Calculated properties

When rhombohedral MgGeO$_3$ (R32, No. 155) (-1.2% biaxial strain in the (0001) plane) is calculated with HSE06, the calculated band-gap energy is 4.98 eV. When unstrained MgGeO3 (Pbca) is measured, the optical gap is 5.68 eV (polycrystal, 295 K, diffuse reflectance).
We ran PBE on cubic perovskite AgMgF$_3$ (Pm$\bar{3}$m, No. 221) and found that its volume is 12.7 Å^3/atom.
When rhombohedral TiWC$_2$ (R$\bar{3}$m, No. 166) is calculated with PBE, the volume is 10.3 Å^3/atom.
We ran PBEsol on rhombohedral PbCdSSe (R3m, No. 160) (at 4 GPa) and found that its direction-averaged hole mass m$_h$ (harmonic mean) is 0.396 m_e.
When Cu5NiSn2 (Amm2) is calculated with PBEsol, the volume is 13.6 Å^3/atom.
When rhombohedral TiCuW$_2$ (R3m, No. 160) is calculated with LDA, the near-Fermi-level density of states (DOS, window half-width ≈ 0.2 eV) is 1.061 states/eV per atom.
We ran PET-OMat-S (machine-learned potential) on trigonal Ga$_5$AlP$_5$Sb (P3m1, No. 156) (on the lattice of Ga5AlAs5Sb) and found that its shear modulus (VRH average) is 36.41 GPa, its Young's modulus (Voigt–Reuss–Hill average) is 83.80 GPa, its stiffness matrix element C11 is 88.71 GPa, its stiffness matrix element C12 is 18.26 GPa, its stiffness matrix element C13 is 10.80 GPa and its stiffness matrix element C33 is 103.0 GPa.
When wurtzite AlSb (+0.5% biaxial strain in the (11-20) plane) is calculated with AM05, the direction-averaged hole mass m$_h$ (harmonic mean) is 0.209 m_e, the strain energy is 0.513 meV atom⁻¹ and the mean in-plane stress σ$_∥$ (positive = tensile) is 0.543 GPa. In the lab, unstrained AlSb (zincblende, F-43m) shows a hole mass of 0.4 m_e (300 K).
When hexagonal Mg$_2$Ni (P6$_2$22, No. 180) is calculated with PBEsol, the volume is 16.6 Å^3/atom. Experiment gives it a volume of 17.17 Å³/atom (diffraction).
We ran PBE on TiFe2Rh2Pt3 (Ibam) and found that its largest local spin magnetic moment μ$_{spin}$ is 2.930 μB.
We ran r2SCAN on K3Fe2CoF9 (P4/mmm) and found that its largest local spin magnetic moment μ$_{spin}$ is 3.750 μB.
When InAl3N4 (P3m1) is calculated with GW (G0W0@PBEsol), the calculated minimum direct band gap is 2.414 eV.
When tetragonal NiAl$_5$ (P4/mmm, No. 123) is calculated with PBEsol, the near-Fermi-level density of states (DOS, window half-width ≈ 0.2 eV) is 0.381 states/eV per atom.
When tetragonal CoRuAl$_2$ (P4/mmm, No. 123) (+1.5% uniaxial strain along [001]) is calculated with PBE, the volume is 12.7 Å^3/atom.
When Ti2Pt3S2Se8 (P-3m1) is calculated with GFN1-xTB (tight binding), the volume is 18.4 Å^3/atom.
We ran MS2 on orthorhombic Mg$_4$HfTiSe$_8$ (P222$_1$, No. 17) and found that its direction-averaged hole mass m$_h$ (harmonic mean) is 0.579 m_e.